Simulation summary

Q: What does DFT-r2SCAN give for orthorhombic BWO (Bi2WO6) (Pca2_1, no. 29)?
A: The atomic volume is 13.9 Å^3/atom.
In the lab, Bi2WO6 (Pca21) shows a volume of 13.53 Å³/atom (296 K, diffraction).

Task: estimate the a learned potential, which relaxed it where DFT didn't result for tetragonal CaTeBrF (P4/nmm, no. 129).
Answer: relaxed volume (MLIP only) 23.70 Å^3/atom, E_form (relaxed and evaluated with an ML potential) -2.436 eV per atom and MLIP E_hull (MLIP-relaxed structure) 56 meV atom⁻¹

Task: estimate the Boltzmann equation in r2SCAN+D4 result for tetragonal LaYO2I2 (P4mm, no. 99) (temperature: 300).
Answer: κ_l,avg (300 K, phonon BTE, r2SCAN) 3.91 W/m·K

Task: estimate the DFT-r2SCAN result for orthorhombic dicalcium ruthenate (Ca2RuO4) (Cmce, no. 64).
Answer: degree of current spin polarization (negative when minority-spin dominated) -100 %, ω_p,min over all directions 0.40 eV, plasma frequency maximized over polarization directions 3.14 eV, ρλ 32.9 10⁻¹⁶ Ω m², resistivity × electron MFP, best axis 22.1 10⁻¹⁶ Ω m² and rms group velocity of electrons at the Fermi energy 4.23 10⁵ m/s

Q: What does DD-RSH-CAM with spin-orbit coupling give for rhombohedral In(SH)S (R3m, no. 160)?
A: The calculated minimum direct energy gap less the fundamental gap with the dielectric-dependent range-separated hybrid DD-RSH-CAM is 0.11 eV.

Q: What does DFT-r2SCAN give for tetragonal Ti-Ta compound TiTa7 (I4/mmm, no. 139) (wavelength: 633, thickness: 10)?
A: The CIELAB chroma C*_ab is 13, the solar-weighted absorptance of a planar surface is 32 %, the T_vis (10 nm film) is 46 % and the spectral width of the hyperbolic region is 0.00 eV.

Q: What does DFT-r2SCAN give for hexagonal Laves phase MgIr2?
A: The calculated density is 14.00 g/cm³, the energy relative to competing phases is 16 meV atom⁻¹, the cohesive energy of the solid is 5.64 eV per atom and the density of states at the Fermi level is 0.73 per eV per atom.

Task: estimate the DFT-r2SCAN result for RbAsS2 (C2/c).
Answer: high-frequency dielectric constant ε_∞ 4.82

Task: estimate the DFT-r2SCAN result for YZnAsO (P4/nmm).
Answer: electron effective mass m* 0.88 m_0

Task: estimate the r2SCAN+rVV10 result for triclinic cesium lithium beryllium chloride (CsLiBe2Cl6) (P1, no. 1).
Answer: atomic volume 23.3 Å^3/atom

Q: What does DFT-r2SCAN give for Ti2GaN (P63/mmc)?
A: The e-ph-limited resistivity at 300 K, minimised over current direction is 21.00 μΩ cm.

Q: What does DFT-r2SCAN give for orthorhombic lithium barium germanide (LiBaGe2) (Pnma, no. 62)?
A: The atomic volume is 25.5 Å^3/atom.

Task: estimate the DFT-r2SCAN result for LaBiSe3 (Pnma).
Answer: atomic volume 28.7 Å^3/atom

Task: estimate the DFT-PBEsol result for hexagonal hafnium niobium nitride (HfNbN2) (P6_3/mmc, no. 194).
Answer: ΔH_f -1.51 eV per atom

Task: estimate the an independent-particle absorption spectrum (r2SCAN, shifted to HSE06's gap) result for tetragonal RbBr2F (P4/mmm, no. 123).
Answer: double refraction for 589 nm light 0.966, n at 589 nm 1.92 and calculated absorption onset relative to the band gap 1.17 eV

Q: What does DFT-PBEsol give for Ge2P (F-43m)?
A: The mean linear thermal expansion coefficient at 300 K (full QHA, PBEsol) is 6.3 ppm/K and the PBEsol percentage of the other modes' thermal expansion cancelled at 300 K by phonons that stiffen on expansion is 10 %.